rock-salt MnTe: calculated and measured properties

Volume: calculated: r2SCAN+rVV10 24.31 Å³/atom; DFT (r2SCAN) 24.73 Å³/atom | measured: 26.73 Å³/atom (diffraction)